DFT results

r2SCAN+U predicts that Fe8(AsO4)(PO4)7 [No. 1] has a cell volume per atom of 15.9 Å³/atom. HSE gives PbGa2O5 [No. 63] a cell volume per atom of 12.4 Å³/atom. DFT-LDA gives Zr3C2H [No. 164] a cell volume per atom of 12.4 Å³/atom. HSE06+D3 predicts that Mg4Te3S [I-42m] has a cell volume per atom of 29.1 Å³/atom. r2SCANh gives Sr15ZnGe16O48 [No. 8] a cell volume per atom of 10.8 Å³/atom. r2SCAN+rVV10 gives InSb [P4/nmm] a cell volume per atom of 28.9 Å³/atom. Measurements on InSb (F-43m) find a volume of 33.98 Å³/atom (diffraction). r²SCAN gives AgMgGaTe3 [Cm] a cell volume per atom of 31.8 Å³/atom. r2SCAN+rVV10 predicts that beta-KBiSe2 has a cell volume per atom of 30.0 Å³/atom. Measurements on KBiSe2 (R-3m) find a volume of 30.22 Å³/atom (298 K, diffraction). r²SCAN gives Eu2Ni2Hg [No. 65] a cell volume per atom of 21.9 Å³/atom. r2SCAN+U gives Gd3YV4O16 [C222] a cell volume per atom of 13.7 Å³/atom. r2SCAN+rVV10 predicts that LuPt2B [No. 180] has a cell volume per atom of 15.6 Å³/atom. HSE predicts that YVO3 [Pnma] has a cell volume per atom of 11.2 Å³/atom. As measured, it has a volume of 11.14 Å³/atom (diffraction). r²SCAN gives In2AlSb3 [No. 119] a cell volume per atom of 33.1 Å³/atom. r2SCAN+rVV10 predicts that NaTl3Se4 [P2/c] has a cell volume per atom of 25.7 Å³/atom. r²SCAN gives ZnIn2GeN4 [No. 121] a cell volume per atom of 13.4 Å³/atom. r²SCAN gives Nb2V2C3 [No. 12] a cell volume per atom of 11.4 Å³/atom. r²SCAN predicts that Ba6In7O16 [No. 220] has a cell volume per atom of 22.8 Å³/atom. r2SCANh gives Sc4Nb3Sb(PO4)8(SO4)4 [No. 1] a cell volume per atom of 14.3 Å³/atom. r2SCAN+rVV10 predicts that GaAl2P3 [No. 9] has a cell volume per atom of 20.4 Å³/atom. HSE06+D3 gives LiCuGa2S4 [No. 82] a cell volume per atom of 18.5 Å³/atom. r2SCAN+rVV10 gives LiCa3Sn3 [No. 12] a cell volume per atom of 27.8 Å³/atom. r²SCAN gives TiPdSi [No. 62] a cell volume per atom of 14.7 Å³/atom. r²SCAN predicts that Pt5Cu4 [I4/mmm] has a cell volume per atom of 13.8 Å³/atom. r²SCAN predicts that Y2Ag5 [Ibam] has a cell volume per atom of 21.1 Å³/atom.